First-principles data

compound	space group	case	functional	remark	calculated E$_{gap}$ [eV]	measured
rhombohedral BInP$_{2}$	R3m	(11$\bar{2}$0) surface plane, 5.5 Å thick	rev-vdW-DF2	doubtful: the gap is so narrow that the bands may be crossed or inverted	0.1	-
rhombohedral GaInSeTe	R3m	-	HSE06@PBE	doubtful: the step to a band edge, which was taken from another method's bands, may not hold here	0.3	-
triclinic Al$_{2}$As$_{2}$GaP	P1	-	HSE06@PBE	-	2.0	-
cubic Co$_{3}$RuSi$_{8}$	Pm$\bar{3}$m	-	r²SCAN	-	0.0	-
tetragonal InLiO$_{2}$	I4$_{1}$/amd	(001) surface plane, 9.3 Å thick	HSE06@PBE	-	2.3	InLiO2 (I41/amd): optical gap = 4.0 eV (from a Tauc plot, at an unstated temperature, by diffuse reflectance, on a powder)
orthorhombic GaIn$_{3}$Te$_{4}$	Cmcm	-	PBE0	-	1.1	-
cubic SrF2	Fm-3m	(111) surface, 16.6 Å film	HSE06@PBE	-	8.5	-
In2AlGaN4	Pm	-	PBE	-	0.7	-
CsTlClI	P4mm	(110) surface, 6.8 Å film	HSE06@PBE	-	4.0	-
orthorhombic O$_{2}$Ti	Pnma	(010) surface plane, 7.5 Å thick	PBEsol	-	3.2	bulk O2Ti (phase not stated): band gap = 3.0 eV (298 K)
rhombohedral As$_{4}$BrCl$_{3}$Mg$_{8}$	R$\bar{3}$m	-	HSE06@PBE	-	1.4	-
ferroelectric orthorhombic O$_{2}$Zr	-	(100) surface plane, 10.5 Å thick	HSE06@PBE	doubtful: the cells may differ in a second way, such as a distortion that only some of them made, so their differences needn't come from the stated change	5.4	bulk O2Zr (phase not stated): band gap = 5.8 eV (indirect)
STeW	-	2D sheet	PBE0@PBE	-	2.3	-
monoclinic Mo$_{2}$S$_{2}$SeTe	Pm	-	HSE06@PBE	-	1.0	-
MnP-type NiSi	-	(001) surface plane, 8.3 Å thick	LDA	-	0.0	bulk NiSi (Pnma): band gap = 0 eV (a metal, no gap)
As2Se3	P21/c	-	HSE06@PBE	-	1.5	band gap = 2.1 eV (crystalline)
Ti2N2O	Cmc21	-	SCAN	-	2.4	-
tetragonal AgLiO	I4/mmm	-	revPBE+D3(BJ)	-	1.2	-
rhombohedral O$_{3}$Y$_{2}$	R$\bar{3}$c	(0001) surface plane, 10.1 Å thick	r²SCAN+rVV10	-	2.9	bulk O3Y2 (cubic, Ia-3): band gap = 5.6 eV
AgInNaY	-	film, in (110) orientation,, roughly 8 Å in thickness, outermost In sites occupied by Zn	PBE	-	0.0	-
orthorhombic B$_{4}$TaV	Immm	-	rSCAN	-	0.0	-
SnSiO4	Pmn21	-	HSE06@PBE	-	3.5	-
tetragonal C$_{2}$NbTi	P4/mmm	-	r²SCAN	-	0.0	-
hexagonal GaS	P6$_{3}$mc	2D sheet, 2-layer	HSE06@PBE	-	2.8	GaS (beta-GaS, hexagonal layered, P63/mmc): band gap = 2.44 eV (few layers, 10.3 nm, spectroscopic imaging ellipsometry)
AgReO4	I41/a	(001) surface, 5.7 Å film	PBEsol	-	1.9	-
monoclinic Al$_{3}$As$_{2}$Ga$_{2}$Sb$_{3}$	Cm	-	PBE	-	0.3	-
rhombohedral PbS$_{2}$Sn	R$\bar{3}$m	(11$\bar{2}$0) surface plane, 4.2 Å thick	LDA	-	1.4	bulk PbS2Sn (Pnma): optical gap = 1.05 eV
orthorhombic Na$_{2}$Se$_{3}$	Cmc2$_{1}$	-	GW (G0W0@PBE)	-	1.3	-
indium aluminum gallium oxide In2AlGaO6	R3, No. 146	-	GW (G0W0@PBE)	-	3.7	-
rock-salt CdO	-	-	PBEsol+SOC	-	0.0	optical gap = 2.1 eV (mostly optical values, may exceed electronic gap)
orthorhombic Co$_{2}$Ge	Pnma	-	PBEsol	-	0.0	Co2Ge (hexagonal, P63/mmc): band gap = 0 eV (metallic, no gap)
trigonal Te	P3$_{1}$21	(0001) surface plane, 8.0 Å thick	RPBE+D3	-	0.0	bulk Te (P3121): band gap = 0.34 eV (bulk)